Simulation summary

| formula | space group | system | functional | remark | result | lab value |
|---|---|---|---|---|---|---|
| B1 calcium sulfide | - | - | r²SCAN+rVV10 | - | static permittivity 10.5 | static permittivity 9.3 |
| åkermanite (dicalcium magnesium disilicate) | - | - | RPBE | - | electronic permittivity 2.84 | - |
| K2EuGeSe5 | P2_1/c | - | r²SCAN0 | - | volume 29.4 Å³/atom | volume 29.22 Å³/atom (167 K, diffraction) |
| L12 ZrRh3 | Pm-3m | - | PBE+D3 | - | bulk modulus 232 GPa | - |
| TiRh3 | Pm-3m | - | DFT (r2SCAN) | - | longitudinal speed of sound 6.43 km/s; transverse speed of sound 3.63 km/s; Debye temperature 495 K | Debye temperature 526 K (calorimetric) |
| spinel iron orthogermanate | - | - | r²SCAN+rVV10 | - | volume 10.4 Å³/atom | volume 10.63 Å³/atom (diffraction) |
| lawsonite (CaAl2Si2O7(OH)2·H2O) | Cmcm | - | hybrid DFT (HSE06) | - | computed least direct gap 7.19 eV | - |
| monoclinic zirconia | - | - | r²SCAN+D3 | - | elastic constant C33 226 GPa; elastic constant C44 91.1 GPa; elastic constant C66 134 GPa | - |
| BaFeF4 | Cmc2_1 | - | hybrid DFT (HSE06) | - | computed band gap 3.92 eV | - |
| Cs2HgSn3S8 | P2_12_12_1 | - | revPBE | it relaxed far from the starting structure | volume 39.2 Å³/atom | volume 30.25 Å³/atom (293 K, diffraction) |
| potassium magnesium carbonate | R-3m | - | rVV10 | - | volume 12.1 Å³/atom | - |
| 1T-HfTe2 | P-3m1 | - | DFT (PBEsol) | - | energy of formation -0.81 eV/atom | - |
| pseudo-hollandite TlCr5Se8 | - | - | B3LYP | - | spin moment of Cr 3.02 μB | - |
| rocksalt yttrium antimonide | Fm-3m | - | PET-OMAD, Reuss's bound at 300 K, on a structure that the potential relaxed and DFT didn't | - | bulk modulus 60 GPa | bulk modulus 66 GPa (NaCl type) |
| CaMg2Bi2 | P-3m1 | - | RPBE | - | computed least direct gap 0.39 eV | - |
| Pd2In3 | P-3m1 | - | r²SCAN+D3 | - | lattice constant a 4.534 Å; lattice constant c 5.511 Å | a = 4.52, c = 5.49 Å (D5_13) |
| hexagonal yttrium manganite | P6_3cm | - | rVV10 | - | energy of formation -2.88 eV/atom | - |
| blue gold (AuIn2) | - | - | vdW-DF3-opt2 | - | isotropic shear modulus 18.1 GPa; isotropic Young's modulus 49.4 GPa; isotropic Poisson's ratio 0.362; elastic constant C11 82.0 GPa; elastic constant C12 48.3 GPa; elastic constant C13 48.3 GPa | - |
| Ba4Ag3Ge20 | Pm-3n | - | BEEF-vdW | - | energy of formation -0.25 eV/atom | - |
| antifluorite magnesium silicide | - | - | r²SCAN0 | - | volume 21.1 Å³/atom | volume 21.34 Å³/atom (diffraction) |
| dioptase (CuSiO3·H2O) | - | - | DFT (PBEsol) | in its own antiferromagnetic order | net moment 0.00 μB/atom | - |
| UO | Fm-3m | - | r²SCAN+D3 | - | energy of formation -2.56 eV/atom | - |
| α-chromia | - | - | DFT (r2SCAN) | - | isotropic shear modulus 119 GPa; isotropic Young's modulus 304 GPa; isotropic Poisson's ratio 0.282; elastic constant C11 365 GPa; elastic constant C12 149 GPa; elastic constant C13 178 GPa | shear modulus 129 GPa, Young's modulus 276 GPa (possibly elevated), Poisson's ratio 0.266 (isotropic average of measured elastic constants), C11 374 GPa (eskolaite, 298 K), C12 148 GPa (single crystal), C13 175 GPa (eskolaite, 298 K) |
| α-Zr | P63/mmc | - | PBE+D3 | - | elastic constant C33 174 GPa; elastic constant C44 23.6 GPa; elastic constant C66 43.4 GPa | C33 164.8 GPa (hcp, single crystal, 298 K), C44 32 GPa (single crystal, ultrasonic), C66 43.2 GPa (α, single crystal, 73 K) |
| MgCr2O4 | Cmcm | - | SCAN | - | spin moment of Cr 2.31 μB | MgCr2O4 (I41/amd): ordered moment 1.63 μB (for Cr, neutron powder diffraction) |
| ilmenite NiTiO3 | R-3 | on the r2SCAN+U structure | PBEsol with its own U and V | - | spin moment of Ni 1.71 μB | ordered moment 2.25 μB (ilmenite, for Ni) |
| Mn2Mo3O8 | P6_3mc | - | vdW-DF-cx | - | computed least direct gap 0.71 eV | - |
| A15 V3Ga | Pm-3n | - | PBE0 | - | volume 14.7 Å³/atom | - |
| potassium lead chloride | P2_1/c | - | BEEF-vdW | without LO-TO splitting | top optical phonon 204 cm-1 | - |
| double perovskite Sr2InNbO6 | P2_1/c | - | DFT (PBE) | - | lattice constant a 5.772 Å; lattice constant b 5.830 Å; lattice constant c 10.023 Å; cell angle β 125.26 degrees | a = 5.733, b = 5.748 Å (X-ray powder diffraction, on the paper's own axes) |
| CsCl-type cesium bromide | Pm-3m | - | revPBE+D3 | - | elastic constant C33 26.2 GPa; elastic constant C44 6.0 GPa; elastic constant C66 6.0 GPa | C44 7.5 GPa (single crystal, 293 K, ultrasonic) |
| C15 NbCr2 | Fd-3m | - | revPBE | - | spin moment of Nb 0.00 μB; spin moment of Cr 0.00 μB | - |